Experimentally, SrZnO2 (Pnma) has a band gap of 3.95 eV (nanostructure, optical absorption edge). Calculations on SrZnO2 (P3121) with hybrid DFT (HSE06) yield a calculated least direct gap of 3.85 eV and a calculated band gap with spin-orbit coupling of 3.84 eV.